DFT results

When SrZn2Ge2 (P-3m1) is calculated with DFT (r2SCAN), the V/N is 22.7 Å³/atom.

We ran r2SCAN+U on KLaBiFeO6 (#12) and found that its V/N is 13.3 Å³/atom.

When FeSi-type OsSi (#198) is calculated with r2SCAN+rVV10, the V/N is 13.4 Å³/atom. In experiments on it, the volume is 13.22 Å³/atom (diffraction).

When KInTe2 (I-4m2) is calculated with r2SCAN+rVV10, the V/N is 35.8 Å³/atom. Experiment gives KInTe2 (I4/mcm) a volume of 33.53 Å³/atom (diffraction).

When Na4SnO4 (#215) is calculated with DFT (r2SCAN), the V/N is 14.3 Å³/atom. When Na4SnO4 (P-1) is measured, the volume is 15.05 Å³/atom (293 K, diffraction).

When rhombohedral TiF3 is calculated with DFT (r2SCAN), the V/N is 14.1 Å³/atom. When TiF3 (R-3c) is measured, the volume is 14.53 Å³/atom (diffraction).

We ran r2SCAN+rVV10 on AgCu5I6 (#156) and found that its V/N is 27.1 Å³/atom.

We ran hybrid DFT (HSE06) on Hg2HfF6 (#12) and found that its V/N is 18.8 Å³/atom.

We ran DFT (r2SCAN) on ScTiFe3Al (#186) and found that its V/N is 14.4 Å³/atom.

We ran r2SCAN+U on perovskite Mn2FeSbO6 and found that its V/N is 10.8 Å³/atom.

When KNiO2 (#129) is calculated with DFT (r2SCAN), the V/N is 14.0 Å³/atom.

When KU2O6 (I4/mmm) is calculated with r2SCAN+U, the V/N is 16.8 Å³/atom.

When KOs2O6 (#162) is calculated with DFT (LDA), the V/N is 14.3 Å³/atom. Experiment gives KOs2O6 (Fd-3m) a volume of 14.25 Å³/atom (diffraction).

We ran DFT (r2SCAN) on Fe3Mo(SO4)6 (R3) and found that its V/N is 13.2 Å³/atom.

We ran r2SCAN+U+rVV10 on Mn2F5 (Pc) and found that its V/N is 11.9 Å³/atom.

When ZrFeCoAl (#216) is calculated with DFT (r2SCAN), the V/N is 14.2 Å³/atom.

We ran DFT-PBE on YNiB (#194) and found that its V/N is 14.8 Å³/atom.

We ran DFT-PBE on LaSn (#63) and found that its V/N is 32.3 Å³/atom.

When NiZr2S4 (Cm) is calculated with DFT (r2SCAN), the V/N is 19.4 Å³/atom.

We ran DFT (r2SCAN) on LaYTi2O6 (#11) and found that its V/N is 12.0 Å³/atom.

When La6Co13Pb (#140) is calculated with DFT (r2SCAN), the V/N is 19.1 Å³/atom.

We ran PBE0 on B2SO6 (#122) and found that its V/N is 10.0 Å³/atom.

We ran DFT (r2SCAN) on Mg3TeO6 (R-3) and found that its V/N is 11.0 Å³/atom.

When Fr2MgSnTe4 (#15) is calculated with r2SCAN+rVV10, the V/N is 43.6 Å³/atom.